Q: What does r²SCAN+D3(BJ)-ATM give for yttrium orthoniobate (P2/c, monoclinic) (remark: without LO-TO splitting)?
A: The ω_max(Γ) is 808 cm^-1.
Experimentally, YNbO4 (M fergusonite (monoclinic), C2/c) has a highest zone-centre phonon of 815 cm⁻¹ (powder, Raman-active modes only, Raman spectroscopy).

Q: What does r²SCAN+D3(BJ) give for elemental nitrogen (P63/mmc, hexagonal) (at p = 1.5 GPa) (remark: without LO-TO splitting)?
A: The ω_max(Γ) is 2422 cm^-1.
Experiment gives N2 (Pa-3) at ambient pressure a highest zone-centre phonon of 2328 cm⁻¹ (Raman).

Task: estimate the r²SCAN result for BaSiF6 (R-3) (remark: without LO-TO splitting).
Answer: ω_max(Γ) 742 cm^-1

Task: estimate the GGA-PBEsol result for Li2CaTiO4 (I-42m) (remark: without LO-TO splitting).
Answer: ω_max(Γ) 708 cm^-1

Task: estimate the PET-OMAD-S (machine-learned potential) result for α-anhydrous magnesium sulfate (remark: without LO-TO splitting).
Answer: ω_max(Γ) 1243 cm^-1
Experiment gives MgSO4 (Pnma) a highest zone-centre phonon of 1256 cm⁻¹ (powder, Raman spectroscopy).

Q: What does GGA-PBEsol give for BaGeAs2O8 (C2/m, monoclinic) (under biaxial strain of -2% in the (001) plane) (remark: without LO-TO splitting)?
A: The ω_max(Γ) is 907 cm^-1.

Q: What does PBEsol+D3(BJ) give for F (Cmce) (at 2 GPa) (remark: without LO-TO splitting)?
A: The ω_max(Γ) is 919 cm^-1.

Q: What does SevenNet-0 (machine-learned potential) give for YHfPdCu (F-43m, cubic) (remark: without LO-TO splitting)?
A: The ω_max(Γ) is 143 cm^-1.

Q: What does PET-OMat-S (machine-learned potential) give for NiGa2Se4 (P-42m) (remark: without LO-TO splitting)?
A: The ω_max(Γ) is 247 cm^-1.

Task: estimate the r²SCAN result for Zr3MnO (Pm-3m, cubic) ([110] axis strained uniaxially by -1%) (remark: without LO-TO splitting).
Answer: ω_max(Γ) 524 cm^-1

Task: estimate the GGA-PBEsol result for TaAl2 (Cmmm, orthorhombic) (remark: without LO-TO splitting).
Answer: ω_max(Γ) 363 cm^-1

Task: estimate the GGA-PBEsol result for BaMgAl (I4/mmm) (+2% uniaxial strain along [110]) (remark: without LO-TO splitting).
Answer: ω_max(Γ) 291 cm^-1